When the (0 1 0) surface plane of NbPt2 intermetallic (Immm, no. 71) (7.9 Å film) is calculated with PBE, the work function is 4.37 eV. We ran r2SCAN on the Cd4S3Te (11-20) surface (R-3m, no. 166) (9.7 Å film) and found that its work function is 5.00 eV. When a 2D form of HfZrS3Te (Cm, no. 8) (5 layers) is calculated with rVV10, the calculated band gap is 0.00 eV. We ran LDA on a (110) film of CoSi2 (about 8 Å thick, with W for the outermost Si) (remark: doubtful) and found that its work function is 5.35 eV. When barium strontium tin oxide (BaSr3Sn4O12) (P-42m, no. 111) is calculated with MACE-MPA-0 (machine-learned potential) (remark: doubtful: the cell and its end members may not have kept one structure), the energy of mixing from SrSnO3 and BaSnO3 in the I4/mcm structure is 6.683 meV/atom. When a 2D form of Ga3Te2Se (Cm, no. 8) (2 layers) is calculated with PBE+D3(BJ) (remark: doubtful), the electron affinity is 3.59 eV. When the GeSiC (0 1 0) surface (C2/m, no. 12) (6.9 Å film) is calculated with r2SCAN (remark: doubtful: it includes the strain energy of another functional's geometry), the surface energy is 1.32 J/m². When AgCu2Cl3 (I-4m2) is calculated with PBEsol, the calculated band gap is 0.30 eV. When a neutral Pt vacancy in Ir7Pt (Cmmm) (32-atom cell) is calculated with LDA, the density of states within about 0.4 eV of the Fermi level is 1.046 states/eV per atom. When Mg3ZnSi4O12 (C2, no. 5) is calculated with PBEsol, the elastic Debye temperature is 608.5 K. We ran PBE+D3(BJ) on a neutral Ga_{i} center in Ga2CS (R3m, no. 160) (28-atom cell) and found that its calculated widest gap near the Fermi level is 0.411 eV and its calculated gap between filled and empty levels is 0.000 eV. When TiSi (P63/mmc) is calculated with PBE, the mean Fermi velocity is 3.008 10⁵ m/s. When tantalum carbide (TaC) (P63mc, no. 186) is calculated with LDA, the density of states within about 0.4 eV of the Fermi level is 0.361 states/eV per atom. We ran PBE+D3(BJ) on a sheet of NbSTe (R3m) (2 layers) (remark: doubtful) and found that its work function is 4.90 eV. In the lab, the (110) surface of InP (F-43m) shows an electron affinity of 4.38 eV (single crystal, (110) face, photoelectric threshold minus gap). When the (110) surface of zinc-blende InP (F-43m) (10.5 Å film) is calculated with PBE+D3, the electron affinity is 4.14 eV. When vanadium chromium telluride (V3CrTe6) (R-3, no. 148) is calculated with revPBE, the net moment is 0.91 μB per atom. We ran PBE on the (11-20) surface plane of cadmium tin molybdenum oxide (CdSnMoO6) (P312, no. 149) (8.0 Å film) and found that its mean distance to the nearest neighbour is 1.927 Å, its distance between the film's outermost nuclei is 7.613 Å and its shortest distance between two atoms is 1.757 Å. As measured, Au (fcc, (110) 1x2 reconstructed, Fm-3m) has a work function of 5.28 eV ((110) face, UPS secondary electron cut-off). When the bcc Au (1 1 0) surface (4.6 Å film) is calculated with PBE+rVV10L, the work function is 5.43 eV. When GeSe2 (I-42d, no. 122) is calculated with PBE, the volume is 29.4 Å³ per atom. When CsReN2F2 (C2/c) is calculated with PBE, the calculated band gap is 1.21 eV. When RuFe2Co3 intermetallic (P4/mmm, no. 123) is calculated with r2SCAN, the density of states within about 0.4 eV of the Fermi level is 0.555 states/eV per atom, the spin polarisation near the Fermi level is -14.71 % and the largest spin moment on one atom is 2.935 μB. We ran PBE on the Ag2Tl2AsCl (1 0 0) surface (Pmn21, no. 31) (4.6 Å film) and found that its mean distance to the nearest neighbour is 2.694 Å, its distance between the film's outermost nuclei is 3.400 Å and its shortest distance between two atoms is 2.461 Å. In the lab, the (110) surface of NiAl (Pm-3m) shows a work function of 4.8 eV (single crystal, (110) face). When the CsCl-type NiAl (1 1 0) surface (4.0 Å film) is calculated with LDA, the work function is 4.79 eV. When InAu2Bi (P-6m2) is calculated with PET-OMAD-S (machine-learned potential), the elastic constant C44 is 20.67 GPa and the Poisson's ratio (Hill average) is 0.402. We ran HSE06@PBE on a (100) film of LiBeAs (about 9 Å thick (on the ordered crystal's own axes)) and found that its electron affinity is 2.86 eV. When NiPt intermetallic (C2/m, no. 12) is calculated with PET-OMat-S (machine-learned potential), the volume is 13.3 Å³ per atom. Experimentally, AlAs (F-43m) has an ionisation energy of 6 eV. When the B3 AlAs (1 1 0) surface (6.1 Å film) is calculated with r2SCAN+rVV10, the ionization potential is 5.62 eV. When the (0001) surface plane of rubidium molybdenum telluride (RbMo3Te3) (P63/m, no. 176) (6.9 Å film) is calculated with PBE (remark: doubtful: it includes the strain energy of another functional's geometry), the surface energy is 0.66 J/m². We ran PBE+D3(BJ) on a Ge_{Sb} center in Ga2AsSb (P3m1, no. 156) (1 in 9) (remark: doubtful: it includes the strain energy of another functional's geometry) and found that its substitution energy is 0.34 eV. We ran r2SCAN on rock-salt SnSb (Fm-3m) and found that its density of states within about 0.4 eV of the Fermi level is 0.429 states/eV per atom. When the (1 0 0) surface plane of Zr3Ga2 intermetallic (P4/mbm, no. 127) (3.6 Å film) is calculated with r2SCAN, the work function is 3.86 eV. When the In4NAs3 (11-20) surface (R3m, no. 160) (6.1 Å film) is calculated with LDA, the surface energy is 0.57 J/m².